DFT results

compound	symmetry	case	experiment	functional	remark	result
Ta2O5	Pmm2	-	Ta2O5 (Pmmm): volume = 12.73 Å³/atom (diffraction)	PBE	-	V/N 13 Å³/atom
NiFe	Pm-3m	-	-	r2SCAN	-	ΔEf 0.0 eV/atom
HfW3S4Se4	P-6m2	-	-	PBE+D3(BJ)	-	density 8.334 g/cc; average nearest-neighbor distance ⟨dNN⟩ 2.505 angstrom; a-axis lattice constant 3.301 angstrom; c 24.79 angstrom; average Hf-site bond length (6 nearest neighbors) 2.502 angstrom
Bi2STe2	R3m	-	-	revPBE+D3(BJ)	-	ΔEf -0.3 eV/atom
W2CoNi	Pmmm	+0.75% biaxial strain in the (001) plane	-	PW91	-	near-Fermi-level density of states (DOS, window half-width ≈ 0.2 eV) 0.742 states/eV per atom; ⟨vF⟩ 3.708 10⁵ m/s
Ni2MnScP2	Pmn2_1	(001) in-plane biaxial strain of +3%	-	PBEsol	-	a-axis lattice constant 3.721 angstrom; lattice parameter b 6.176 angstrom; c 6.748 angstrom; density 5.981 g/cc; average nearest-neighbor distance ⟨dNN⟩ 2.350 angstrom; shortest Sc nearest-neighbour distance 2.552 angstrom
hexagonal GaTe	-	-	GaTe (C2/m): volume = 29.94 Å³/atom (diffraction)	LDA	-	V/N 29 Å³/atom
SnCdO2	P4/nmm	at 2 GPa	-	rev-vdW-DF2	-	a-axis lattice constant 4.025 angstrom; c 7.720 angstrom; density 6.988 g/cc; average nearest-neighbor distance ⟨dNN⟩ 2.235 angstrom; shortest Sn nearest-neighbour distance 2.285 angstrom; maximum first-shell bond length around tin 2.285 angstrom
Al2GaInN4	P3m1	-	-	MACE-MPA-0 (machine-learned potential)	-	V/N 12 Å³/atom
H2S	P4_2nm	-	-	rSCAN	-	effective mass of electrons 0.37 m_e
CoFeSi4	R-3m	-	-	PBE	-	V/N 13 Å³/atom
CoNi2Si6	P-3m1	-	-	LDA	-	near-Fermi-level density of states (DOS, window half-width ≈ 0.2 eV) 0.166 states/eV per atom
wurtzite ZnSe	-	(0001) in-plane biaxial strain of -1%	-	Stillinger-Weber (force field)	-	energy difference ΔE with respect to the unstrained lattice 1.561 meV atom⁻¹; direction-averaged in-plane stress σip (positive for tension) -1.102 GPa
SnMg5O6	C2/m	-	-	PBE	-	calculated smallest valence-to-conduction band gap at the same k-point 1.328 eV
Al2NP	P3m1	-	-	r2SCAN	without LO-TO splitting	maximum zone-center phonon frequency (no LO-TO splitting) 664 1/cm
HfZr2Pb3O9	Amm2	-	-	LDA	doubtful: it includes the strain energy of another functional's geometry	ΔEf -2.8 eV/atom
SnSi5	I-4m2	-	-	PET-OMat-S (machine-learned potential)	-	V/N 23 Å³/atom
GaBiO3	P6_3/mmc	-	-	SevenNet-l3i5 (machine-learned potential)	-	lowest optical-branch frequency at the BZ center (negative for an imaginary mode) 51.64 1/cm
Nb2Ta2C2TeS	Pmm2	[010] axis strained uniaxially by +3%	-	SCAN	-	calculated VBM–CBM gap 0.0 eV
TaAgCo2	P4/mmm	on the lattice of TaRuCo2	-	r2SCAN	doubtful	near-Fermi-level density of states (DOS, window half-width ≈ 0.2 eV) 0.270 states/eV per atom
BaSrRu2O6	P4/mmm	+2% uniaxial strain along [110], other dimensions held	-	PBE	-	net spin moment 0.4 Bohr magnetons per atom
PtZrSi	Pnma	(001) in-plane biaxial strain of +1.5%	PtZrSi (Pnma): a = 6.597, b = 3.902, c = 7.54 Å (295 K, diffraction, on the paper's own axes)	PBEsol	-	a-axis lattice constant 6.681 angstrom; lattice parameter b 3.944 angstrom; c 7.459 angstrom; density 10.62 g/cc; average nearest-neighbor distance ⟨dNN⟩ 2.573 angstrom; shortest Pt nearest-neighbour distance 2.481 angstrom
Fe2V3LiO8	R3m	-	-	PBE+U	-	calculated band gap on the k-point mesh, which may exceed the true gap (0 if below 0.1 eV) 1.31 eV
Zn3WN4	Pmn21	-3.6% biaxial strain in the (100) plane	-	PBEsol	-	calculated smallest valence-to-conduction band gap at the same k-point 2.803 eV
Mo3Ir3Ge2Si	P-6	-	-	PBEsol	-	calculated VBM–CBM gap 0.0 eV
MgLi6Zn	P4/mmm	on the lattice of MgAg6Zn	-	LDA	-	near-Fermi-level density of states (DOS, window half-width ≈ 0.2 eV) 0.407 states/eV per atom
ordered Sn0.5Ge0.5Se2	-	freestanding sheet, under an in-plane biaxial strain of -1.2%	-	LDA	doubtful: the gap is so narrow that the bands may be crossed or inverted	calculated VBM–CBM gap 0.1 eV
buetschliite (CaK2C2O6)	-	(10-10) in-plane biaxial strain of -3%	-	LDA	-	calculated VBM–CBM gap 4.3 eV
wurtzite InAs	-	(11-20) in-plane biaxial strain of -1.2%	-	GFN1-xTB (tight binding)	-	energy difference ΔE with respect to the unstrained lattice 1.787 meV atom⁻¹; direction-averaged in-plane stress σip (positive for tension) -0.855 GPa
Ge3Si3N8	Cc	-	-	PW91	doubtful: it includes the strain energy of another functional's geometry	ΔEf -0.5 eV/atom
ordered Sc0.5Al0.5N	P-6m2	same cell size and shape as InAlN2	-	r2SCAN	-	hole effective mass mh* harmonically averaged over directions 0.349 m_e
NbTiSi2	Pmm2	-	-	LDA	doubtful: it includes the strain energy of another functional's geometry	ΔEf -0.5 eV/atom